According to HISS, ScZn2 (P-62m) has a DOS near E_F (about ±0.4 eV) of 0.346 states/eV per atom. At the DFT (LDA) level, a neutral vacancy on the Zn sublattice (site 6 of 6) in Zn6S3Se2Te (P3m1) (36-atom host supercell, chemical potentials taken from the elemental phases) (remark: doubtful: it includes the strain energy of another functional's geometry) shows an E_form of 3.47 eV. At the HSEsol level, a Nb-on-Mg substitution in MgBi2O6 (P4_2/mnm) (1 in every 4 substituted) shows a calculated largest gap near E_F of 0.275 eV and a calculated E_gap (HOMO-LUMO) of 0.000 eV. Experiment gives undoped MgBi2O6 (P42/mnm) a band gap of 1.8 eV (powder, optical band gap). According to SevenNet-0 (machine-learned potential), a C-on-N substitution (site 6 of 8) in Zn3Al2Si3N8 (Pm) (1 in every 16 substituted) has a substitutional energy of 1.76 eV. According to DD-r2SCANH, a Bi-on-Te substitution in CsLaTe2 (R-3m) (1 in every 14 substituted) (remark: doubtful) has a calculated largest gap near E_F of 1.218 eV and a calculated E_gap (HOMO-LUMO) of 1.218 eV. At the HSE06+D3 level, Se substituting for Br (1-fold site) in NbOBr3 (P-421m) (1 in 24) shows a calculated largest gap near E_F of 1.517 eV, a calculated E_gap (HOMO-LUMO) of 1.517 eV, a M_tot per cell of 1 Bohr magnetons and a largest atomic spin magnetic moment of 0.582 Bohr magnetons. According to hybrid DFT (HSE06), Au8Al (C2/m) (remark: doubtful: it includes the strain energy of another functional's geometry) has an E_f of -0.10 eV/atom. At the OFR2 level, a neutral vacancy on the Sb sublattice (8-fold site) in SrZnSb2 (P4/nmm) (32-atom host supercell, chemical potentials taken from the elemental phases) (remark: doubtful: it includes the strain energy of another functional's geometry) shows an E_form of 1.37 eV. At the r2SCAN+SOC level, a CdZn2STe2(100) slab (Imm2) (thickness t = 12.6 Å) (remark: doubtful: it includes the strain energy of another functional's geometry) shows a surface formation energy of 0.26 J/m^2. According to DFT (r2SCAN), a MnAl3(100) slab (P4_2/mnm) (thickness t = 9.3 Å) (remark: doubtful) has an electron work function of 3.80 eV. At the DFT-PBEsol level, neutral B in an interstitial position in La2Pd4GaAs3 (P-4m2) (30-atom host supercell, chemical potentials taken from the elemental phases) shows an E_form of 2.31 eV. At the PET-OMat-S (machine-learned potential) level, Nb5CrMn4 (P4/mmm) shows a Hill-averaged shear modulus G_H of 80.58 GPa, a Young's modulus (Voigt–Reuss–Hill average) of 213.7 GPa, a C11 of 371.6 GPa, a C12 of 122.5 GPa, a C13 of 121.3 GPa and a C33 of 369.9 GPa. According to hybrid DFT (HSE06), a (010) film of Sr5Si4 (about 7 Å thick) has a calculated band gap of 0.00 eV. At the hybrid DFT (HSE06) level, a neutral vacancy on the Li sublattice (next to 8 Li) in Li3Tl (Fm-3m) (32-atom simulation cell) shows a DOS near E_F (about ±0.4 eV) of 0.339 states/eV per atom. According to hybrid DFT (HSE06), the (110) surface of Nb3Au (P4/mmm) (9.5 Å film) has an electron work function of 4.34 eV. At the PET-OMAD-S (machine-learned potential) level, Zr6N6Te2S (P-31m) shows a Hill-averaged shear modulus G_H of 74.01 GPa, a Young's modulus (Voigt–Reuss–Hill average) of 189.6 GPa, an ω_max(Γ) of the simulation cell of 637.3 cm-1, a Poisson's ratio (Hill) of 0.281, a polycrystalline P-wave velocity of 6.133 km/s and a polycrystalline transverse sound velocity of 3.384 km/s. According to LAK, HfSn2GeO8 (Cmmm) has a direction-averaged hole mass m_h (harmonic mean) of 1.696 m₀. According to B1WC, strontium iodide (Pbca) has a calculated largest gap near E_F of 4.799 eV and a calculated E_gap (HOMO-LUMO) of 4.799 eV. At the HSEsol level, α-cadmium diphosphide shows a calculated band gap of 2.05 eV. Measurements on CdP2 (phase not stated) find a band gap of 2.02 eV. According to r2SCAN+rVV10, a thallium carbonate(001) slab (C2/m) (thickness t = 12.8 Å) has a conduction band minimum below the vacuum level of 2.72 eV. At the sX-LDA level, a Cu2ZnI4(101) slab (I-42m) (thickness t = 10.6 Å) shows an E_vac − E_VBM of 6.71 eV. At the DFT (r2SCAN) level, an Y3Sc2(001) slab (C2/c) (thickness t = 8.3 Å) shows a DOS near E_F (about ±0.2 eV) of 1.917 states/eV per atom. According to HISS+SOC, ordered W0.4Mo0.6S2 (Cm) has a calculated band gap of 1.47 eV. Experiment gives W0.4Mo0.6S2 (alloy, P63/mmc) an optical gap of 1.83 eV (film, 5.2 nm, A exciton peak in optical transmission). According to r2SCAN+SOC, a V7Ru(100) slab (I4/mmm) (thickness t = 6.3 Å) has a calculated band gap of 0.00 eV. At the hybrid DFT (HSE06) level, an InGa3Al2P6(100) slab (C2) (thickness t = 11.7 Å) shows a surface formation energy of 0.91 J/m^2. According to DFT (r2SCAN), a Mg4La2PtPd(010) slab (Amm2) (thickness t = 10.7 Å) has an average nearest-neighbour interatomic distance of 2.780 angstrom, a distance between the top and bottom atomic planes of the slab of 8.727 angstrom and a smallest interatomic separation of 2.655 angstrom. At the PBEsol+SOC level, a Co-on-B substitution in chalcopyrite CuBS2 (1 in every 10 substituted) (remark: doubtful: the moment doesn't fit the electron count, so bands are partly filled on this k-mesh) shows a M_tot per cell of 2.213 Bohr magnetons, a largest atomic spin magnetic moment of 1.684 Bohr magnetons and a maximum on-site orbital magnetic moment (absolute value) of 0.094 Bohr magnetons. At the DFT (r2SCAN) level, Ga4NAs2Sb (I-42m) shows a direction-averaged hole mass m_h (harmonic mean) of 0.153 m₀. According to PBEsol+D3(BJ), a slab model of the (100) surface of Pb4CdTe5 (thickness ≈ 8 Å, indexed as {322} in the underlying cubic cell, S substituted for the outermost Te) has a calculated minimum direct band gap of 0.567 eV. At the DFT (r2SCAN) level, a Ti-on-La substitution in pyrochlore lanthanum zirconate (1 in every 8 substituted) shows a substitutional energy of 3.03 eV. According to DFT (r2SCAN), a neutral Ta-on-Zr antisite in Hf3Zr3TaN8 (R-3m) (30-atom host supercell, chemical potentials taken from the elemental phases) has an E_form of 1.90 eV. At the DFT (r2SCAN) level, VCo4Ga3 (I4/mmm) shows a DOS near E_F (about ±0.2 eV) of 0.338 states/eV per atom, an electron spin polarization in an energy window around E_F of 24.39 %, a Hill-averaged shear modulus G_H of 98.29 GPa, a Young's modulus (Voigt–Reuss–Hill average) of 252.7 GPa, a C11 of 341.6 GPa and a C12 of 97.64 GPa.